Calculated properties

Ag2MgGeS4 [I-4, no. 82] / r2SCAN+D3(BJ) (remark: doubtful: it includes the strain energy of another functional's geometry) / ΔH_f: -0.70 eV/atom
Ga4PAs2Sb [P-4m2, no. 115] / GFN1-xTB (tight binding) / minimum optical phonon frequency ω_min at the Γ point (imaginary modes negative): 34.86 cm⁻¹
Al2PBi [I-42d] / mBEEF (remark: doubtful: it includes the strain energy of another functional's geometry) / ΔH_f: -0.33 eV/atom
TiMoHfN3 [P-3m1, no. 164] / PBEsol / ΔH_f: -1.35 eV/atom
Al4ZnCdO8 [R3m, no. 160] / LDA / atomic volume: 9.9 Å^3/atom
CuSr2O3 [Immm, no. 71], -1% [001] uniaxial strain / PET-MAD-S 1.6 (machine-learned potential) / ΔE vs. the undeformed cell: 0.754 meV/atom / applied uniaxial stress (σ > 0 for tension): -1.706 GPa
Sc2CuO [R3m, no. 160], +3% equibiaxial strain in (0001) / LDA+U / atomic volume: 14.1 Å^3/atom
AgInSTe [I212121] / HSE06 / ΔH_f: -0.46 eV/atom
HfAu2Rb2S4 [C222, no. 21] / AM05 / calculated lowest direct band-gap energy E_dir: 1.260 eV
AsPO2F6 [P-1, no. 2] / vdW-DF3-opt1 / calculated lowest direct band-gap energy E_dir: 4.870 eV
Be4Li2NaKSb2P2 [Cm, no. 8] / r2SCAN (remark: doubtful: the cell and its end members may not have kept one structure) / formation energy referenced to the C2/m phases of KNaLi2Be4P4 and KNaLi2Be4Sb4: 33.45 meV/atom
Cd2ZnSe3 [P3m1, no. 156], -1% [0001] uniaxial strain / Stillinger-Weber (force field) (remark: without LO-TO splitting) / highest optical phonon frequency at Γ: 316 cm⁻¹
ZnMgO2 [P-4m2, no. 115], +1% [001] uniaxial strain / r2SCAN / ⟨ε_⊥⟩: -0.410 %
cubic perovskite FeSrO3 [Pm-3m, no. 221], ε = +4.5% along [001], all other strain components zero / HSE06 / total magnetic moment per atom: 0.80 μB per atom [experiment: unstrained FeSrO3 (Pm-3m): saturation moment per atom 0.7 μB (in a saturating field, 4 K, pulsed-field magnetization along [111])]
BSe [R-3m, no. 166], at 1.5 GPa / r2SCAN+D3(BJ) / a: 3.238 Å / lattice parameter c: 20.58 Å / mass density: 4.788 g/cc / average nearest-neighbour interatomic distance: 1.879 Å / minimum first-shell coordination distance d_min of B: 1.676 Å / distance from B to its farthest first-shell neighbor: 1.676 Å
KCuC2 [P4/mmm] / PBEsol / ΔH_f: 0.37 eV/atom